Calculations on KVI3 (space group No. 194) with PBE yield an E_f of -0.86 eV atom⁻¹.
Calculations on SrCa2P2 (space group No. 164) with r2SCANh yield an E_f of -1.36 eV atom⁻¹.
Calculations on MnTa2O6 (space group P42/mnm) with r2SCAN yield an E_f of -2.89 eV atom⁻¹.
Calculations on Gd2RhPd3Sn2 (space group P-4m2) with PBE yield an E_f of -0.78 eV atom⁻¹.
Calculations on Zn2AlSn5 (space group No. 2) with r2SCAN yield an E_f of 0.04 eV atom⁻¹.
Calculations on Hf2Nb3Ni6Ir9 (space group No. 166) with r2SCAN yield an E_f of -0.57 eV atom⁻¹.
Calculations on MnO (space group No. 194) with r2SCAN+U yield an E_f of -1.93 eV atom⁻¹. Measurements on MnO (cubic, Fm-3m) find a formation enthalpy of -385 kJ/mol (298 K).
Calculations on NiNbF6 (space group No. 148) with PBE yield an E_f of -2.54 eV atom⁻¹.
Calculations on La4Sb3 (space group No. 220) with PBE yield an E_f of -1.14 eV atom⁻¹. In experiments on it, the formation enthalpy is -832.1 kJ/mol (300 K, direct-reaction isoperibol calorimetry).
Calculations on TlIn(SeO4)2 (space group No. 150) with r2SCAN yield an E_f of -0.99 eV atom⁻¹.
With r2SCAN+rVV10, we obtain for ZnIn2SnSb4 (space group No. 121) an E_f of -0.14 eV atom⁻¹.
With r2SCAN+rVV10, we obtain for PaF5 (space group No. 125) an E_f of -4.00 eV atom⁻¹.
With HSE06, we obtain for BaS2O7 (space group No. 2) an E_f of -1.88 eV atom⁻¹.
Calculations on Si4O7BrCl (space group No. 12) with r2SCAN yield an E_f of -2.63 eV atom⁻¹.
Calculations on KCd4P3 (space group R-3m) with r2SCAN+rVV10 yield an E_f of -0.29 eV atom⁻¹.
With r2SCAN+U, we obtain for MnTaO4 (space group P21/c) an E_f of -2.70 eV atom⁻¹.
With r2SCAN, we obtain for Al2Ta6O11 (space group No. 164) an E_f of -2.73 eV atom⁻¹.
With r2SCAN, we obtain for ZnNi3Fe2O8 (space group No. 44) an E_f of -1.36 eV atom⁻¹.
Calculations on TiTe2 (space group No. 166) with r2SCAN+rVV10 yield an E_f of -0.82 eV atom⁻¹. Measurements on TiTe2 (P-3m1) find a formation enthalpy of -50.9 kcal/mol, or -0.736 eV/atom.
Calculations on LiGd2MnO6 (space group No. 14) with PBE yield an E_f of -2.58 eV atom⁻¹.
Calculations on VTcCl6 (space group No. 163) with r2SCAN+U+rVV10 yield an E_f of -1.25 eV atom⁻¹.
With r2SCAN+rVV10, we obtain for Ca2Ga2SiO6(OH)2 (space group No. 121) an E_f of -2.52 eV atom⁻¹.
Calculations on YbRu2P2 (space group No. 139) with r2SCAN yield an E_f of -1.09 eV atom⁻¹.
Calculations on LiNi2ScO4 (space group No. 65) with r2SCAN+U yield an E_f of -2.24 eV atom⁻¹.